When LiGeO₂F (#62) is calculated with r2SCAN+rVV10, the calculated band gap is 3.09 eV.
When Ba₂CO₄ (#62) is calculated with DD-r2SCANH with spin-orbit coupling, the calculated band gap is 7.45 eV.
When SmBO3 (C2/c) is calculated with HSE (remark: 4f levels left out), the calculated band gap is 6.52 eV.
When La₂FeIr₂ (#64) is calculated with r²SCAN, the calculated band gap is 0.00 eV.
We ran B3LYP on Cu₁₆PtSi₇O₂₄ (#6) and found that its calculated band gap is 0.69 eV.
We ran HSE on SrHf(BO₃)₂ (#163) and found that its calculated band gap is 6.97 eV.
When LiLaSiO4 (Pnma) is calculated with r²SCAN, the calculated band gap is 5.17 eV.
When skippenite (Bi2TeSe2) (R-3m) is calculated with r2SCAN+D4, the calculated band gap is 1.04 eV. In experiments on Bi2TeSe2 (alloy, R-3m), the band gap is 0.25 eV (ARPES at 10-80 K).
When CdZn2BeS4 (Pmn21) is calculated with HSE, the calculated band gap is 3.55 eV.
We ran HSE on silver indium sulfide (#166) and found that its calculated band gap is 0.91 eV. In experiments on AgInS2 (orthorhombic), the band gap is 1.98 eV (bulk value).
When TmHfN₂ (#166) is calculated with r²SCAN (remark: 4f levels left out), the calculated band gap is 0.00 eV.
We ran G0W0 with spin-orbit coupling on HgCd₂O₃ (#166) and found that its calculated band gap is 1.32 eV.
When MgRuO2(OH)2 (P63/m) is calculated with HSE, the calculated band gap is 1.74 eV.
We ran LDA on LaAg5 (P6/mmm) and found that its calculated band gap is 0.00 eV.
When Sr3Pr4O9 (P-3m1) is calculated with HSE (remark: 4f levels left out), the calculated band gap is 5.11 eV.
We ran HSE on cubic barium stannate (#221) and found that its calculated band gap is 2.61 eV. Measurements on BaSnO3 (Pm-3m) find a band gap of 2.99 eV (cubic perovskite, single crystal, 300 K, optical absorption).
When Zn₂SiS₄ (#20) is calculated with HSEsol, the calculated band gap is 3.71 eV.
We ran HSE on BeGeSi29N40 (P1) and found that its calculated band gap is 4.42 eV.
We ran HSE on CsCuZrS₃ (#63) and found that its calculated band gap is 1.52 eV. As measured, it has a band gap of 1.42 eV (diffuse reflectance).
When IrBe₄Al (#216) is calculated with r²SCAN, the calculated band gap is 0.86 eV.
We ran HSE on Li₁₃Zn₄N₇ (#166) and found that its calculated band gap is 1.41 eV.
When Gd3LuMgSi3O13 (P63) is calculated with HSE, the calculated band gap is 6.11 eV.
When CuAlSeS (#24) is calculated with DD-r2SCANH with spin-orbit coupling, the calculated band gap is 2.94 eV.
When In₂AlN₃ (#9) is calculated with r2SCAN+rVV10, the calculated band gap is 1.07 eV.